DFT-PBE run on KCu2NbSe4 (Ama2), -2.4% biaxial strain in the (001) plane finished: a = 7.648 Å, b-axis length = 18.86 Å, length of lattice vector c = 5.776 Å, calculated density = 4.585 g/cm^3, average nearest-neighbor distance = 2.561 Å, minimum distance from Nb to its nearest neighbors = 2.420 Å [experiment: KCu2NbSe4 (Ama2): a = 7.645, b = 18.791, c = 5.663 Å (single crystal, 106 K, single-crystal X-ray diffraction, on the paper's own axes)]
DFT-PBE run on TiCoPtAl (Pmmm) finished: a = 3.380 Å, b-axis length = 4.013 Å, length of lattice vector c = 4.148 Å, calculated density = 9.707 g/cm^3, average nearest-neighbor distance = 2.623 Å
DFT-PBE run on Hf2S3O (P21), biaxially strained by -2.4% in the (100) plane finished: a = 6.004 Å, b-axis length = 5.839 Å, length of lattice vector c = 6.442 Å, calculated density = 6.933 g/cm^3, average nearest-neighbor distance = 2.290 Å, minimum distance from O to its nearest neighbors = 2.097 Å
DFT-r2SCAN run on Sn3Se4S2, 2D form, in-plane uniaxial ε = -2%, ⊥ shortest lattice translation finished: a = 6.578 Å, b-axis length = 11.11 Å, average nearest-neighbor distance = 2.626 Å, geometric thickness (center to center of the outermost atoms) = 3.201 Å, minimum distance from S to its nearest neighbors = 2.567 Å, maximum first-shell S–neighbour separation r_max = 2.614 Å
DFT-PBEsol run on GeZr2O6 (Immm), under 4 GPa pressure finished: a = 3.503 Å, b-axis length = 4.967 Å, length of lattice vector c = 10.50 Å, calculated density = 6.381 g/cm^3, average nearest-neighbor distance = 2.102 Å, mean bond length between the Ge site and its 8 nearest neighbours = 2.090 Å
DFT-r2SCAN run on hexagonal indium nitride finished: a = 3.551 Å, length of lattice vector c = 5.728 Å, calculated density = 6.839 g/cm^3, average nearest-neighbor distance = 2.163 Å, minimum distance from In to its nearest neighbors = 2.163 Å, maximum first-shell In–neighbour separation r_max = 2.173 Å [experiment: a = 3.548 Å (wurtzite, 298 K), density = 6.81 g/cm³ (298 K)]
DFT-PBE run on Ta3W4Ag (Pm), at 10 GPa finished: a = 2.727 Å, b-axis length = 4.587 Å, length of lattice vector c = 10.49 Å, calculated density = 17.61 g/cm^3, average nearest-neighbor distance = 2.717 Å, minimum distance from Ta to its nearest neighbors = 2.727 Å
rev-vdW-DF2 run on Zn2GeSe3 (P3m1) finished: a = 4.027 Å, length of lattice vector c = 10.98 Å, calculated density = 4.740 g/cm^3, average nearest-neighbor distance = 2.503 Å
rVV10 run on ordered W0.5Mo0.5SeTe (P3m1) finished: a = 3.475 Å, length of lattice vector c = 13.72 Å, calculated density = 8.023 g/cm^3, average nearest-neighbor distance = 2.644 Å
rev-vdW-DF2 run on InGa3N3Sb (P3m1), biaxially strained by -2% in the (0001) plane finished: a = 3.139 Å, length of lattice vector c = 14.48 Å, calculated density = 6.555 g/cm^3, average nearest-neighbor distance = 2.069 Å, minimum distance from In to its nearest neighbors = 2.237 Å, maximum first-shell In–neighbour separation r_max = 2.237 Å
rev-vdW-DF2 run on PbGeCSi (P3m1), under 1.5 GPa pressure finished: a = 3.573 Å, length of lattice vector c = 21.61 Å, calculated density = 6.673 g/cm^3, average nearest-neighbor distance = 2.222 Å, minimum distance from Ge to its nearest neighbors = 2.312 Å, maximum first-shell Ge–neighbour separation r_max = 2.448 Å
DFT-PBE run on HfTa2C3 (P-3m1), biaxially strained by -1.2% in the (0001) plane finished: a = 3.167 Å, length of lattice vector c = 7.911 Å, calculated density = 13.93 g/cm^3, average nearest-neighbor distance = 2.244 Å, minimum distance from Hf to its nearest neighbors = 2.294 Å, maximum first-shell Hf–neighbour separation r_max = 2.294 Å
DFT-PBEsol run on rock-salt ScN (Fm-3m) finished: a = 4.466 Å, calculated density = 4.398 g/cm^3, average nearest-neighbor distance = 2.233 Å, minimum distance from Sc to its nearest neighbors = 2.233 Å, maximum first-shell Sc–neighbour separation r_max = 2.233 Å [experiment: a = 4.509 Å (diffraction), density = 4.21 g/cm³ (cubic, theoretical density)]
DFT-PBE run on ordered ZrGe0.5Si0.5O4 (R3m) finished: a = 5.949 Å, length of lattice vector c = 29.25 Å, calculated density = 2.284 g/cm^3, average nearest-neighbor distance = 1.735 Å, minimum distance from Si to its nearest neighbors = 1.637 Å, maximum first-shell Si–neighbour separation r_max = 1.644 Å
DFT-PBE run on ordered Sn0.5Ge0.25Si0.25 (P3m1), under 3 GPa pressure finished: a = 4.248 Å, length of lattice vector c = 6.995 Å, calculated density = 5.136 g/cm^3, average nearest-neighbor distance = 2.600 Å, minimum distance from Ge to its nearest neighbors = 2.617 Å, maximum first-shell Ge–neighbour separation r_max = 2.640 Å
DFT-PBE run on InAl3P3As (Pmm2) finished: a = 4.006 Å, b-axis length = 4.007 Å, length of lattice vector c = 11.36 Å, calculated density = 3.312 g/cm^3, average nearest-neighbor distance = 2.428 Å
DFT-PBE run on WS2 (tungsten disulfide), 2D form finished: a = 3.187 Å, average nearest-neighbor distance = 2.420 Å, geometric thickness (center to center of the outermost atoms) = 3.144 Å
rev-vdW-DF2 run on W3VS7Se (P3m1) finished: a = 3.185 Å, length of lattice vector c = 24.66 Å, calculated density = 6.944 g/cm^3, average nearest-neighbor distance = 2.412 Å
PBE+D3(BJ) run on TiMo2PtS8 (P3m1), biaxially strained by +1% in the (0001) plane finished: a = 3.260 Å, length of lattice vector c = 23.41 Å, calculated density = 5.328 g/cm^3, average nearest-neighbor distance = 2.413 Å, minimum distance from Pt to its nearest neighbors = 2.350 Å, maximum first-shell Pt–neighbour separation r_max = 2.488 Å
r²SCAN+D3(BJ) run on ordered As2Se0.5S0.5 (Pc), under 2 GPa pressure finished: a = 6.311 Å, b-axis length = 10.50 Å, length of lattice vector c = 3.837 Å, calculated density = 5.426 g/cm^3, average nearest-neighbor distance = 2.354 Å, minimum distance from S to its nearest neighbors = 2.230 Å
DFT-PBE run on Ho18Co5Sn4 (Pm) finished: a = 8.611 Å, b-axis length = 3.622 Å, length of lattice vector c = 22.42 Å, conventional unit cell angle β = 100.9 degrees
DFT-PBEsol run on FeB4 (Pnnm) finished: a = 4.479 Å, b-axis length = 5.274 Å, length of lattice vector c = 2.992 Å, calculated density = 4.655 g/cm^3, average nearest-neighbor distance = 1.760 Å, minimum distance from Fe to its nearest neighbors = 1.994 Å [experiment: a = 4.579, b = 5.298, c = 2.999 Å (orthorhombic Pnnm, single crystal X-ray diffraction, on the paper's own axes)]
rev-vdW-DF2 run on CuSb4AlTe8 (C2/m), -2% uniaxial strain along [010] finished: a = 27.10 Å, b-axis length = 4.154 Å, length of lattice vector c = 7.343 Å, calculated density = 6.452 g/cm^3, average nearest-neighbor distance = 2.909 Å, minimum distance from Sb to its nearest neighbors = 2.925 Å
DFT-PBE run on CdZn5S6 (Cm), biaxially strained by +1.6% in the (100) plane finished: a = 20.09 Å, b-axis length = 3.955 Å, length of lattice vector c = 6.497 Å, calculated density = 4.064 g/cm^3, average nearest-neighbor distance = 2.380 Å, minimum distance from S to its nearest neighbors = 2.338 Å
DFT-PBE run on Al3SbAs2 (P3m1), biaxially strained by -3% in the (0001) plane finished: a = 4.046 Å, length of lattice vector c = 10.39 Å, calculated density = 3.975 g/cm^3, average nearest-neighbor distance = 2.495 Å, minimum distance from As to its nearest neighbors = 2.475 Å, maximum first-shell As–neighbour separation r_max = 2.483 Å
DFT-PBEsol run on CuInSn2P4 (I-4) finished: a = 5.694 Å, length of lattice vector c = 11.38 Å, calculated density = 4.856 g/cm^3, average nearest-neighbor distance = 2.372 Å, minimum distance from P to its nearest neighbors = 2.274 Å, maximum first-shell P–neighbour separation r_max = 2.546 Å
DFT-PBEsol run on NaMnO2 (sodium manganese dioxide) (P-1), biaxially strained by -1% in the (001) plane finished: a = 2.803 Å, b-axis length = 3.145 Å, length of lattice vector c = 5.538 Å, calculated density = 4.333 g/cm^3, average nearest-neighbor distance = 2.007 Å, minimum distance from Na to its nearest neighbors = 2.330 Å [experiment: unstrained NaMnO2 (β, Pmmn): density = 4.2 g/cm³]
DFT (LDA) run on BaAl4 (I4/mmm), biaxially strained by +1.5% in the (001) plane finished: a = 4.544 Å, length of lattice vector c = 11.07 Å, calculated density = 3.563 g/cm^3, average nearest-neighbor distance = 2.827 Å, minimum distance from Ba to its nearest neighbors = 3.473 Å, maximum first-shell Ba–neighbour separation r_max = 3.581 Å [experiment: unstrained BaAl4 (tetragonal, I4/mmm): a = 4.539, c = 11.17 Å; unstrained BaAl4 (I4/mmm): density = 3.54 g/cm³ (X-ray density)]
DFT-PBEsol run on Ti3Ni3Al2 (Pm), +2% uniaxial deformation along [001] finished: a = 5.035 Å, b-axis length = 4.142 Å, length of lattice vector c = 5.407 Å, calculated density = 5.788 g/cm^3, average nearest-neighbor distance = 2.490 Å, minimum distance from Ti to its nearest neighbors = 2.468 Å
DFT (LDA) run on Pb3SiS8 (R-3m) finished: a = 7.592 Å, length of lattice vector c = 16.75 Å, calculated density = 5.398 g/cm^3, average nearest-neighbor distance = 2.456 Å, minimum distance from Pb to its nearest neighbors = 2.668 Å, maximum first-shell Pb–neighbour separation r_max = 2.671 Å
DFT (LDA) run on Zn5HgTe6 (P3m1) finished: a = 4.273 Å, length of lattice vector c = 21.00 Å, calculated density = 6.466 g/cm^3, average nearest-neighbor distance = 2.599 Å
DFT-PBEsol run on MnTe (manganese telluride) (P63/mmc), under 4 GPa pressure finished: a = 3.861 Å, length of lattice vector c = 6.033 Å, calculated density = 7.784 g/cm^3, average nearest-neighbor distance = 2.691 Å, minimum distance from Mn to its nearest neighbors = 2.691 Å, maximum first-shell Mn–neighbour separation r_max = 3.017 Å [experiment: MnTe (NiAs type, P63/mmc) at ambient pressure: a = 4.12, c = 6.7 Å (composition may deviate from nominal); MnTe (α, NiAs type, P63/mmc) at ambient pressure: density = 6.062 g/cm³ (298 K, X-ray unit cell volume)]